DFT results

We ran PET-OMAD-S (machine-learned potential) on Zr4TaC5 in I4/m and found that its B_0 is 230 GPa.
We ran MACE-MPA-0 (machine-learned potential) on YAgCuCd in F-43m, No. 216 and found that its B_0 is 68 GPa.
We ran MACE-MPA-0 (machine-learned potential) on ZnScAlSeTe3 in P1, No. 1 and found that its B_0 is 27 GPa.
When TiN in P-6m2 (on the lattice of MoN) is calculated with SevenNet-l3i5 (machine-learned potential), the B_0 is 224 GPa. As measured, unstrained TiN (Fm-3m) has a bulk modulus of 282 GPa (powder, radial X-ray diffraction in a diamond-anvil cell at 54.7 degrees).